DFT results

Compound & Symmetry & System & Functional & Work function Φ [eV] & lab value \\
\hline
Mo$_2$NbTi & Imm2 & (010) slab, 4.4 Å film & DFT-PBE & 4.3 & - \\
body-centered tetragonal In & - & (100) slab, 3.8 Å film & DFT (LDA) & 4.0 & In (tetragonal, I4/mmm): work function = 4.12 eV \\
GeNiSi & F$\bar{4}$3m & (110) slab, 5.9 Å film & DFT-PBE & 4.8 & - \\
CdMgO$_4$Zn$_2$ & Amm2 & (010) slab, 7.9 Å film & DFT (r2SCAN) & 5.6 & - \\
InLi$_5$Tl & R3m & (11$\bar{2}$0) slab, 6.8 Å film & WC & 3.6 & - \\
Heusler MnNi2Sb & Fm-3m & (110) surface, 4.2 Å film & DFT (r2SCAN) & 4.3 & - \\
Ge$_6$HfTa$_2$ & C222 & (001) slab, 20.5 Å film & DFT (r2SCAN) & 4.3 & - \\
bcc Mo & - & (111) slab, 8.2 Å film & DFT-PBE & 4.0 & work function = 4.3 eV (single crystal, (111) face, thermionic emission) \\
AuCuTi$_2$ & P4mm & (110) slab, 4.5 Å film & WC & 4.1 & - \\
Au$_3$In & Pmmn & (100) slab, 4.7 Å film & DFT-PBEsol & 4.7 & - \\
C49 HfSi$_2$ & - & (100) slab, 9.1 Å film & DFT (r2SCAN) & 4.6 & HfSi2 (Cmcm): work function = 4.51 eV (298 K) \\
BNi$_2$ & I4/mcm & (101) slab, 6.4 Å film & DFT-PBE & 4.9 & - \\
RhCo & P63/mmc & (10-10) surface, 9.0 Å film & vdW-DF2 & 4.9 & - \\
HfS$_2$Te & P2$_1$/m & 2D sheet, 2 layers & PBE+D3(BJ) & 4.6 & - \\
BaSi$_2$ & - & film with its surfaces parallel to the (11$\bar{2}$0) planes, about 10 Å thick, with Sr for the outermost Ba & WC & 3.6 & - \\
2H graphite (C) & - & 2D sheet, 3 layers & MS2 & 4.1 & C (graphene, P63/mmc): work function = 4.6 eV (monolayer) \\